Computed values

When tetragonal BaCdAsF (space group #129) (+3% uniaxial strain parallel to [001]) is calculated with GW (G₀W₀@PBE), the theoretical minimum direct band gap is 1.702 eV.
We ran DFT (r2SCAN) on rhombohedral In5GaAlN7 (space group #160) (-1.2% isotropic strain within the (0001) plane) and found that its theoretical minimum direct band gap is 0.225 eV.
We ran DFT (r2SCAN) on GeTiO4 (space group Pmmm) and found that its theoretical minimum direct band gap is 1.906 eV.
We ran DFT (r2SCAN) on orthorhombic Si2CO6 (space group #21) and found that its theoretical minimum direct band gap is 6.830 eV.
When trigonal ordered W0.25Mo0.75Se0.5Te1.5 (space group #156) is calculated with revPBE, the theoretical minimum direct band gap is 0.262 eV.
We ran DFT (PBEsol) on α-Ga2O3 (space group R-3c) (+4.5% shear strain between [0001] and [1-100]) and found that its theoretical minimum direct band gap is 2.900 eV. In the lab, unstrained Ga2O3 (α (corundum), R-3c) shows a smallest direct gap of 5.3 eV.
We ran DFT (r2SCAN) on GaAl2PAs2 (space group Cm) and found that its theoretical minimum direct band gap is 1.930 eV.
When wurtzite silicon carbide (under +2.25% shear between [0001] and [1-100]) is calculated with GW (G₀W₀@PBE), the theoretical minimum direct band gap is 4.993 eV. When unstrained SiC (3C, F-43m) is measured, the smallest direct gap is 6.0 eV (298 K).
We ran HSE03 on trigonal Mg2Zn4Se3Te3 (space group #156) and found that its theoretical minimum direct band gap is 1.501 eV.
We ran HSE06@PBE on monoclinic ZnSn2GeO4 (space group #8) and found that its theoretical minimum direct band gap is 2.640 eV.
We ran DFT (PBEsol) on tetragonal GeSi2C3 (space group #119) and found that its theoretical minimum direct band gap is 2.020 eV.
When Al2CS (space group P3m1) (-1.6% biaxial strain in the (11-20) plane) is calculated with SCAN, the theoretical minimum direct band gap is 2.706 eV.
When ilmenite cadmium metastannate (-1% isotropic strain within the (0001) plane) is calculated with HSE06@PBE, the theoretical minimum direct band gap is 2.812 eV. Experiment gives unstrained CdSnO3 (ilmenite, R-3) a band gap of 3.07 eV.
We ran PBE+D3(BJ) on wurtzite BP (space group P63mc) and found that its theoretical minimum direct band gap is 2.745 eV. Experimentally, BP (F-43m) has a smallest direct gap of 4.25 eV (film, photo- and electroreflectance).
When tetragonal Ge2Si (space group #119) (-1% isotropic strain within the (001) plane) is calculated with HSE06@PBE, the theoretical minimum direct band gap is 1.116 eV.
We ran DFT (PBEsol) on orthorhombic LuYGa2O6 (space group #44) (at the lattice parameters of LuYAl2O6) and found that its theoretical minimum direct band gap is 4.478 eV.
When rhombohedral ordered Ga0.75Al0.25P0.25As0.75 (space group #160) (-1% isotropic strain within the (0001) plane) is calculated with PBE+D4, the theoretical minimum direct band gap is 1.024 eV.
When monoclinic ordered Ge0.125Si0.875 (space group #12) (+1.5% isotropic strain within the (010) plane) is calculated with SCAN, the theoretical minimum direct band gap is 0.803 eV.
We ran DFT (PBEsol) on wurtzite aluminum antimonide (+2.4% isotropic strain within the (0001) plane) and found that its theoretical minimum direct band gap is 0.525 eV. Experimentally, unstrained AlSb (zincblende, F-43m) has a smallest direct gap of 2.2 eV (300 K).
We ran hybrid DFT (HSE06) on cubic SrTiO3 (space group Pm-3m) (+1% biaxial strain in the (001) plane) and found that its theoretical minimum direct band gap is 3.578 eV. In the lab, unstrained SrTiO3 (cubic perovskite, Pm-3m) shows a smallest direct gap of 3.77 eV (single crystal, 300 K, spectroscopic ellipsometry).
When trigonal ordered AgGa0.5Al0.5O2 (space group #164) is calculated with DFT (r2SCAN), the theoretical minimum direct band gap is 2.804 eV.
We ran DFT (PBE) on rutile GeO2 (space group P42/mnm) (at 12 GPa) and found that its theoretical minimum direct band gap is 1.960 eV. In the lab, GeO2 (rutile, P42/mnm) at ambient pressure shows a band gap of 4.68 eV.
When orthorhombic Y3TaO7 (space group #20) is calculated with r²SCAN0, the theoretical minimum direct band gap is 6.432 eV.
We ran DFT (PBE) on monoclinic MgCdZn4O6 (space group #8) and found that its theoretical minimum direct band gap is 0.772 eV.